Simulation summary

We ran DFT (PBEsol) on TiIr3 (space group P63/mmc) and found that its ΔEf is -0.67 eV atom⁻¹. We ran DFT (PBEsol) on SnGeSTe (space group R3m) (biaxially strained by +2.4% in the (0001) plane) and found that its length of lattice vector a is 4.207 Å, its lattice parameter c is 19.97 Å, its crystal density is 5.711 g/cm^3, its average distance from each atom to its closest neighbor is 2.818 Å, its smallest first-neighbour distance of sulfur is 2.770 Å and its maximum first-shell bond length around sulfur is 2.928 Å. When TaIr (space group Cmmm) (on the lattice of VIr) is calculated with HSE12s, the density of states within about 0.2 eV of the Fermi energy is 0.407 states/eV per atom and the Fermi velocity averaged over the Fermi surface is 4.566 10⁵ m/s. We ran DFT (PBEsol) on CaYIr4 (space group F-43m) and found that its density of states within about 0.4 eV of the Fermi energy is 0.785 states/eV per atom. We ran MACE-MPA-0 (machine-learned potential) on BaAu2P4 (space group Fddd) (remark: without LO-TO splitting) and found that its highest-frequency Γ mode without LO–TO splitting is 368 cm⁻¹. When LaHTeS (space group Pm) is calculated with DFT (PBEsol), the average electron effective mass is 1.63 m_0. We ran DFT (r2SCAN) on dilead trioxide (space group P21/c) (8 GPa) and found that its maximum first-shell bond length around lead is 2.859 Å and its relative volume change is -7.550 %. When Nb5MoC3N3 (space group P3m1) is calculated with PET-OMAD-S (machine-learned potential), the single-crystal elastic constant C44 is 150.8 GPa, the Poisson's ratio (Hill) is 0.271, the speed of sound (longitudinal, polycrystalline) is 7.880 km/s, the transverse wave speed cT in a polycrystalline solid is 4.420 km/s and the Debye temperature derived from elastic moduli is 668.0 K. When ScAg2Ga (space group P4/mmm) is calculated with SCAN, the calculated E_gap is 0.00 eV. We ran DFT (PBEsol) on LiSrCuClF5 (space group P1) and found that its ΔEf is -2.40 eV atom⁻¹. When YScIn2N4 (space group Pmm2) is calculated with MS1, the calculated direct gap Eg,dir is 1.805 eV. We ran MACE-MPA-0 (machine-learned potential) on reidite-type hafnium(IV) silicate and found that its mean atomic volume is 9.9 Å³ per atom. When HfSiO4 (I41/amd) is measured, the volume is 10.73 Å³/atom (diffraction). When Be5Se2Te3 (space group I-4m2) (12 GPa) is calculated with DFT (r2SCAN), the length of lattice vector a is 3.704 Å, the lattice parameter c is 25.95 Å, the crystal density is 5.464 g/cm^3, the average distance from each atom to its closest neighbor is 2.248 Å, the smallest first-neighbour distance of beryllium is 2.185 Å and the maximum first-shell bond length around beryllium is 2.321 Å. We ran hybrid DFT (HSE06) on caesium lead chloride (space group Pm-3m) (in the CsYbCl3 lattice) (remark: without LO-TO splitting) and found that its highest-frequency Γ mode without LO–TO splitting is 180 cm⁻¹. We ran DFT (PBEsol) on Ag2ScGaSSe3 (space group P1) and found that its ΔEf is -0.70 eV atom⁻¹. We ran PBEsol0 on rock-salt burnt lime (biaxially strained by +1% in the (110) plane) and found that its calculated direct gap Eg,dir is 6.364 eV, its energy difference ΔE with respect to the unstrained lattice is 2.185 meV per atom and its average in-plane stress (σxx + σyy)/2 (tensile > 0) is 2.546 GPa. In experiments on unstrained CaO (NaCl structure, Fm-3m), the smallest direct gap is 6.88 eV (2 K, at X). We ran PBEsol+DMFT on paramontroseite vanadium(IV) oxide (+2.4% biaxial strain in (010), no Poisson relaxation) and found that its largest lasting magnetic moment of any d shell in the paramagnetic regime is 0.735 μB, its largest instantaneous d-shell magnetic moment is 1.589 μB and its quasiparticle mass enhancement 1/Z is 2.222. When VCr2S6 (space group P-31m) is calculated with DFT (LDA), the calculated E_gap is 0.00 eV. When CsNaLiTaS4 (space group I-4) is calculated with hybrid DFT (HSE06), the mean atomic volume is 28.1 Å³ per atom. When CaGeP2O8 (space group C2/m) (in the CaSnP2O8 lattice) is calculated with hybrid DFT (HSE06), the calculated direct gap Eg,dir is 5.784 eV. We ran DFT (r2SCAN) on RbAgCaH4 (space group I4mm) (on the lattice of RbKCaH4) and found that its lowest zone-centre optic mode frequency (negative when imaginary) is -419.6 cm⁻¹, its one-third of the trace of the high-frequency dielectric tensor is 3.664, its long-wavelength refractive index n∞ averaged over polarisation directions is 1.914 and its double refraction (ne − no) is -0.060. We ran vdW-DF on Co4Sb4TeSe3 (space group R3) and found that its average electron effective mass is 2.20 m_0. When BaPdCdGa (space group R3m) (+2% uniaxial strain along [0001]) is calculated with hybrid DFT (HSE06), the mean atomic volume is 27.2 Å³ per atom. When SnGe3 (space group Pmn21) is calculated with vdW-DF3-opt2, the ΔEf is 0.05 eV atom⁻¹. We ran HISS on Cu2ZnBr4 (space group P-42m) (at 3 GPa) and found that its lowest zone-centre optic mode frequency (negative when imaginary) is 46.37 cm⁻¹. When Rb2PdH2 (space group I4/mmm) is calculated with DFT (r2SCAN), the mean atomic volume is 23.7 Å³ per atom. We ran DFT (r2SCAN) on face-centered tetragonal indium metal and found that its density of states within about 0.2 eV of the Fermi energy is 0.446 states/eV per atom and its Fermi velocity averaged over the Fermi surface is 15.47 10⁵ m/s. We ran DFT (PBEsol) on LiIn2SbTe2 (space group I-4m2) (biaxially strained by -1.5% in the (110) plane) and found that its lowest zone-centre optic mode frequency (negative when imaginary) is 34.36 cm⁻¹. When Ba3MgO4 (space group P63/mmc) is calculated with B1WC, the calculated E_gap is 1.73 eV. When antiperovskite Co3PdN is calculated with DFT (r2SCAN), the ΔEf is -0.04 eV atom⁻¹. We ran hybrid DFT (HSE06) on Nb2PbC (space group P63/mmc) and found that its calculated E_gap is 0.00 eV. We ran DFT (PBEsol) on TaRuCu4 (space group F-43m) and found that its mean atomic volume is 12.4 Å³ per atom.